Simulation summary

1. C4 Fe1 Tb2 (Ibam): r2SCAN meta-GGA α$_{V}$/3 at 300 K 7.2 ×10⁻⁶ K⁻¹, mean coefficient of linear thermal expansion from 300 to 1000 K 8.5 ×10⁻⁶ K⁻¹, mean linear CTE at 300 K (full QHA) 7.5 ×10⁻⁶ K⁻¹, thermodynamic Gruneisen parameter (300 K) 1.37, isochoric temperature derivative of pressure at 300 K 3.2 MPa/K, ZPE-induced relative change in equilibrium volume 0.69 % of volume
2. orthorhombic BeSiN2 (Pna21): r2SCAN meta-GGA α$_{V}$/3 at 300 K 3.5 ×10⁻⁶ K⁻¹, mean coefficient of linear thermal expansion from 300 to 1000 K 5.9 ×10⁻⁶ K⁻¹, mean linear CTE at 300 K (full QHA) 3.6 ×10⁻⁶ K⁻¹, thermodynamic Gruneisen parameter (300 K) 0.96, isochoric temperature derivative of pressure at 300 K 2.4 MPa/K, ZPE-induced relative change in equilibrium volume 1.06 % of volume
3. cubic Y$_{2}$O$_{3}$: r2SCAN meta-GGA α$_{V}$/3 at 300 K 6.5 ×10⁻⁶ K⁻¹, mean coefficient of linear thermal expansion from 300 to 1000 K 7.7 ×10⁻⁶ K⁻¹, mean linear CTE at 300 K (full QHA) 6.7 ×10⁻⁶ K⁻¹, thermodynamic Gruneisen parameter (300 K) 1.28, isochoric temperature derivative of pressure at 300 K 2.9 MPa/K, ZPE-induced relative change in equilibrium volume 0.61 % of volume [measured: linear thermal expansion coefficient = 6.8 10⁻⁶/K, Grüneisen parameter = 1.164 (cubic, polycrystal, 298 K, resonance)]
4. tetragonal CrB (I41/amd): r2SCAN meta-GGA α$_{V}$/3 at 300 K 6.6 ×10⁻⁶ K⁻¹, mean coefficient of linear thermal expansion from 300 to 1000 K 8.9 ×10⁻⁶ K⁻¹, mean linear CTE at 300 K (full QHA) 6.8 ×10⁻⁶ K⁻¹, electronic contribution to the thermal expansion coefficient 0.3 ×10⁻⁶ K⁻¹, thermodynamic Gruneisen parameter (300 K) 1.44, isochoric temperature derivative of pressure at 300 K 4.9 MPa/K [measured: CrB (Cmcm): linear thermal expansion coefficient = 12.3 10⁻⁶/K (300 to 1300 K)]
5. wurtzite BeO: r2SCAN meta-GGA α$_{V}$/3 at 300 K 4.8 ×10⁻⁶ K⁻¹, mean coefficient of linear thermal expansion from 300 to 1000 K 8.1 ×10⁻⁶ K⁻¹, mean linear CTE at 300 K (full QHA) 4.8 ×10⁻⁶ K⁻¹, thermodynamic Gruneisen parameter (300 K) 1.01, isochoric temperature derivative of pressure at 300 K 3.1 MPa/K, ZPE-induced relative change in equilibrium volume 1.45 % of volume [measured: linear thermal expansion coefficient = 9 10⁻⁶/K (wurtzite, ceramic), Grüneisen parameter = 1.27]
6. delafossite LaCuO2 (R-3m): r2SCAN meta-GGA α$_{V}$/3 at 300 K 3.6 ×10⁻⁶ K⁻¹, mean coefficient of linear thermal expansion from 300 to 1000 K 4.6 ×10⁻⁶ K⁻¹, mean linear CTE at 300 K (full QHA) 3.7 ×10⁻⁶ K⁻¹, thermodynamic Gruneisen parameter (300 K) 0.59, isochoric temperature derivative of pressure at 300 K 1.1 MPa/K, ZPE-induced relative change in equilibrium volume 0.50 % of volume
7. Ta1 W7 (P4/mmm): r2SCAN meta-GGA α$_{V}$/3 at 300 K 4.2 ×10⁻⁶ K⁻¹, mean coefficient of linear thermal expansion from 300 to 1000 K 4.4 ×10⁻⁶ K⁻¹, mean linear CTE at 300 K (full QHA) 4.3 ×10⁻⁶ K⁻¹, thermodynamic Gruneisen parameter (300 K) 1.57, isochoric temperature derivative of pressure at 300 K 3.9 MPa/K, ZPE-induced relative change in equilibrium volume 0.17 % of volume
8. Ba3 Mn1 Nb2 O9 (P$\bar{3}$m1): r2SCAN+U α$_{V}$/3 at 300 K 9.9 ×10⁻⁶ K⁻¹, mean coefficient of linear thermal expansion from 300 to 1000 K 10.8 ×10⁻⁶ K⁻¹, mean linear CTE at 300 K (full QHA) 10.5 ×10⁻⁶ K⁻¹, thermodynamic Gruneisen parameter (300 K) 1.70, isochoric temperature derivative of pressure at 300 K 4.1 MPa/K, ZPE-induced relative change in equilibrium volume 0.57 % of volume
9. hexagonal Mn3Sn (P63/mmc): r2SCAN meta-GGA α$_{V}$/3 at 300 K 16.5 ×10⁻⁶ K⁻¹, mean coefficient of linear thermal expansion from 300 to 1000 K 17.0 ×10⁻⁶ K⁻¹, mean linear CTE at 300 K (full QHA) 17.8 ×10⁻⁶ K⁻¹, thermodynamic Gruneisen parameter (300 K) 1.52, isochoric temperature derivative of pressure at 300 K 3.7 MPa/K, ZPE-induced relative change in equilibrium volume 0.58 % of volume
10. trigonal Te: r2SCAN+rVV10 α$_{V}$/3 at 300 K 20.0 ×10⁻⁶ K⁻¹, thermodynamic Gruneisen parameter (300 K) 1.02, isochoric temperature derivative of pressure at 300 K 1.2 MPa/K, ZPE-induced relative change in equilibrium volume 0.21 % of volume, volume V at T = 300 K 34.88 Å3/atom, theoretical density at a temperature of 300 K 6.08 g/cm^3 [measured: linear thermal expansion coefficient = 16.8 10⁻⁶/K (hexagonal, 293 K), Grüneisen parameter = 1.44 (from thermal expansion, bulk modulus and heat capacity), volume = 33.77 Å³/atom (diffraction), density = 6.24 g/cm³ (hexagonal-rhombohedral, metallic)]
11. CoPtO$_{2}$ delafossite: r2SCAN+U α$_{V}$/3 at 300 K 5.4 ×10⁻⁶ K⁻¹, mean coefficient of linear thermal expansion from 300 to 1000 K 6.8 ×10⁻⁶ K⁻¹, mean linear CTE at 300 K (full QHA) 5.6 ×10⁻⁶ K⁻¹, thermodynamic Gruneisen parameter (300 K) 1.43, isochoric temperature derivative of pressure at 300 K 4.0 MPa/K, ZPE-induced relative change in equilibrium volume 0.65 % of volume
12. Ba3V2O8 (R-3m): r2SCAN meta-GGA α$_{V}$/3 at 300 K 15.4 ×10⁻⁶ K⁻¹, mean linear CTE at 300 K (full QHA) 17.5 ×10⁻⁶ K⁻¹, thermodynamic Gruneisen parameter (300 K) 1.72, isochoric temperature derivative of pressure at 300 K 3.5 MPa/K, ZPE-induced relative change in equilibrium volume 0.64 % of volume, volume V at T = 300 K 16.16 Å3/atom [measured: volume = 15.88 Å³/atom (diffraction)]